TASK predicts that RuO4 (C2/c) (at 1 GPa) has a me* of 2.73 m_0.

DFT-PBEsol predicts that Mg2Ti2Ir2InAl (P-4m2) (+1% biaxial strain in the (001) plane, other dimensions held) has a strong-absorption onset (α = 10 μm⁻¹) of 1.336 eV, an optical reflectance for 589 nm light of 61.85 %, a real part of the complex refractive index at 589 nm of 4.476, an extinction coefficient at 589 nm of 4.117, a real part of the complex refractive index at 193 nm of 1.686 and an extinction coefficient at 193 nm of 2.494.

DFT-r2SCAN gives UHg2 (P6/mmm) (+1.2% biaxial strain in the (0001) plane) a volume per atom of 23.5 Å³/atom. In the lab, unstrained UHg2 (P6/mmm) shows a volume of 23.00 Å³/atom (diffraction).

MACE-MPA-0 (machine-learned potential) gives SrNiIn (Pnma) a volume per atom of 23.9 Å³/atom.

evGW0@r2SCAN predicts that Ba2HfOS3 (Immm) (+0.5% biaxial strain in the (001) plane) has a calculated band gap of 3.24 eV.

DFT-r2SCAN gives H8TiP2F6 (P-3m1) (remark: doubtful) a me* of 5.29 m_0.

DFT (LDA) predicts that NaZnAs (P6_3/mmc) has a calculated lowest direct bandgap of 0.236 eV.

DFT-PBEsol predicts that Pb3Ag2Zn2P4 (P-3m1) has a volume per atom of 21.1 Å³/atom.